DFT results

1. MoPt2-type VPt2, -1% biaxial strain in the (001) plane: PBEsol N(E) within ~0.2 eV of EF 0.652 states/eV per atom, Fermi velocity averaged over the Fermi surface 4.843 10⁵ m/s, energy relative to the unstrained structure 4.532 meV atom⁻¹, direction-averaged in-plane stress σip (positive for tension) -5.276 GPa
2. hexagonal SnSe2 (P63/mmc, no. 194): r2SCAN (remark: doubtful: it includes the strain energy of another functional's geometry) heat of formation -0.1 eV atom⁻¹; vs experimental value: SnSe2 (P-3m1): formation enthalpy -120 kJ/mol (298 K, thermochemical tables)
3. Zr3Ni2Ga (P4/mmm): PET-OMat-S (machine-learned potential) C44 37.67 GPa, VRH Poisson's ratio 0.379, polycrystalline longitudinal elastic wave velocity vl 4.660 km s⁻¹, transverse sound velocity vt of the polycrystalline aggregate 2.054 km s⁻¹, Debye characteristic temperature from elastic data 267.0 K
4. orthorhombic CdZn7Se2Te6 (Pmm2, no. 25), +0.8% biaxial strain in the (010) plane: PBEsol (remark: doubtful) relative permittivity εr (electronic contribution, averaged over directions) 8.889, mean long-wavelength refractive index 2.981